Simulation summary

Within SCAN, Mo6AlGe (space group Pm-3) is found to have a density of electronic states g(E) within roughly 0.2 eV on either side of the Fermi level of 0.510 states/eV per atom.
Within DFT (PBEsol), AlCuNi (space group #156) (+1.2% biaxial strain in the (10-10) plane) is found to have a c-axis lattice parameter of 6.031 angstrom, a ρ of 6.764 g/cm^3, an average nearest-neighbour interatomic distance of 2.471 angstrom, a shortest Cu nearest-neighbour distance of 2.528 angstrom, a longest center-to-vertex distance in the Cu coordination polyhedron of 2.680 angstrom and a perpendicular strain ε_⊥ along the (10-10) normal of -1.152 %.
Within DFT-LDA, HfZrPb₂O₆ (space group #123) (at 9 GPa) is found to have a mean atomic volume of 13.1 Å³/atom.
Within DFT (PBE), AlSnCoRu (space group #99) (+1% biaxial strain in the (001) plane) is found to have a mean atomic volume of 14.6 Å³/atom.
NiCoRu (space group #8) (+1.2% biaxial strain in the (100) plane) was studied in DFT (PBEsol), where its mean atomic volume equals 11.6 Å³/atom.
SbNbCl₄I₄ (space group #47) was studied in r2SCAN+rVV10, where its density of electronic states g(E) within roughly 0.2 eV on either side of the Fermi level equals 0.290 states/eV per atom.
Within PBE0@PBE, an isolated sheet of InBiSe₂Te (-0.5% biaxial strain in its plane) is found to have a computed minimum vertical band gap of 2.416 eV.
An isolated sheet of VHfSe₄ was studied in DFT (PBEsol), where its length of lattice vector a equals 3.515 angstrom, its cell length b equals 6.104 angstrom, its average nearest-neighbour interatomic distance equals 2.540 angstrom and its distance between the outermost atomic planes equals 3.227 angstrom.
Within PET-OMat-S (machine-learned potential), B20 MnSi (space group P213) (+3% biaxial strain in the (111) plane) is found to have a mean atomic volume of 12.1 Å³/atom. As measured, unstrained MnSi (P213) has a volume of 11.84 Å³/atom (diffraction).
Within DFT (PBEsol), Ti₂GaTlS₆ (space group #25) is found to have a length of lattice vector a of 4.785 angstrom and a ρ of 4.111 g/cm^3.
Within DFT (PBE), SnO2 (space group P3121) is found to have a ρ of 4.553 g/cm^3, an average nearest-neighbour interatomic distance of 1.963 angstrom, a length of lattice vector a of 5.468 angstrom, a c-axis lattice parameter of 6.369 angstrom and a mean distance between the tin site and the 4 closest atoms of 1.967 angstrom. Measurements on SnO2 (tetragonal, P42/mnm) find a density of 6.85 g/cm³ (298 K).
Within GW (G₀W₀@LDA), ScYO₃ (space group #156) is found to have a computed minimum vertical band gap of 5.993 eV.